Computed values

Q: What does PBE give for Ba3CrAsSb2 [Cmce]?
A: The largest single-site spin moment (m_max) is 3.030 μB.

Q: What does r2SCAN give for MgMn2Se4 [Fd-3m] (FM)?
A: The largest single-site spin moment (m_max) is 3.792 μB.

Q: What does PBE+U give for Ni2Ge2O7 [C2/m]?
A: The largest single-site spin moment (m_max) is 1.550 μB.

Q: What does PBEsol give for Mg3MnO4 [Pm-3m] (under biaxial strain of +1% in the (001) plane)?
A: The largest single-site spin moment (m_max) is 4.254 μB, the E(ε) − E(0) is 1.496 meV atom⁻¹ and the avg. in-plane stress (+ = tension) is 2.689 GPa.

Q: What does PBEsol give for Pb2CoCdO4 [P4/mmm] (remark: doubtful)?
A: The largest single-site spin moment (m_max) is 1.667 μB.

When NiO (R-3m) is measured, the ordered moment is 1.8 μB (NaCl type, rhombohedrally distorted, for Ni).
Task: estimate the PW91+U result for NiO [R-3m].
Answer: largest single-site spin moment (m_max) 1.739 μB

Task: estimate the SCAN result for FeCoF4 [Cmmm].
Answer: largest single-site spin moment (m_max) 3.692 μB

Q: What does PBE+U give for ZnFeCoO4 [P4_122]?
A: The largest single-site spin moment (m_max) is 4.290 μB.

Q: What does HSE06 give for VNbO4 [I-4m2] (FM)?
A: The largest single-site spin moment (m_max) is 1.852 μB.

Task: estimate the HSE06 result for a 2D sheet of chromium(III) bromide (CrBr3) (in-plane ε_xx = ε_yy = +1.5%).
Answer: largest single-site spin moment (m_max) 3.001 μB

Q: What does PBE+U give for MgFeCo4O8 [I-4m2]?
A: The largest single-site spin moment (m_max) is 3.690 μB.

Task: estimate the PBE result for Cr2AlVSe6 [R3].
Answer: largest single-site spin moment (m_max) 3.360 μB

As measured, unstrained MnO (AF rB1 (rhombohedrally distorted B1), R-3m) has an ordered moment of 4.45 μB (for Mn).
Q: What does WC give for manganese monoxide (MnO) [R-3m] (under biaxial strain of -1.5% in the (0001) plane)?
A: The largest single-site spin moment (m_max) is 4.345 μB.

Task: estimate the HSEsol result for MoV3O8 [C2/m].
Answer: largest single-site spin moment (m_max) 1.692 μB

Q: What does PBE+U give for CaFeGeO4 [Pnma]?
A: The largest single-site spin moment (m_max) is 3.750 μB.

Q: What does rev-vdW-DF2 give for titanium(III) bromide (TiBr3) [R-3]?
A: The largest single-site spin moment (m_max) is 0.854 μB.

Experiment gives YbMn2Sb2 (P-3m1) an ordered moment of 3.6 μB (trigonal CaAl2Si2-type, for Mn, neutron diffraction).
Q: What does PBEsol give for YbMn2Sb2 [P-3m1] (remark: 4f moments left out)?
A: The largest single-site spin moment (m_max) is 3.653 μB.

As measured, unstrained HFeO2 (Pnma) has an ordered moment of 3.8 μB (powder, for Fe, quoted from Bocquet and Kennedy).
Task: estimate the WC result for goethite (HFeO2) [Pnma] (+1.5% uniaxial strain along [100]).
Answer: largest single-site spin moment (m_max) 3.622 μB

Task: estimate the r2SCAN result for half-Heusler TiNiSi (constrained to the VNiSi lattice).
Answer: largest single-site spin moment (m_max) 0.000 μB

Q: What does LDA give for MnCdTe2 [R3m] (remark: not the ground state)?
A: The largest single-site spin moment (m_max) is 4.707 μB.

Q: What does PBE give for LuNiGa [Pnma]?
A: The largest single-site spin moment (m_max) is 0.000 μB.

Task: estimate the PBE+U result for GdCrO3 [Pnma].
Answer: largest single-site spin moment (m_max) 6.840 μB

Task: estimate the PBE+U result for BaV3O7 [Pmmn].
Answer: largest single-site spin moment (m_max) 1.070 μB

Task: estimate the r2SCAN result for Li2MnN2 [P-3m1] (uniaxial strain ε = -1.5% along [1-100]).
Answer: largest single-site spin moment (m_max) 2.650 μB, E(ε) − E(0) 1.956 meV atom⁻¹ and uniaxial stress (tension positive) -5.078 GPa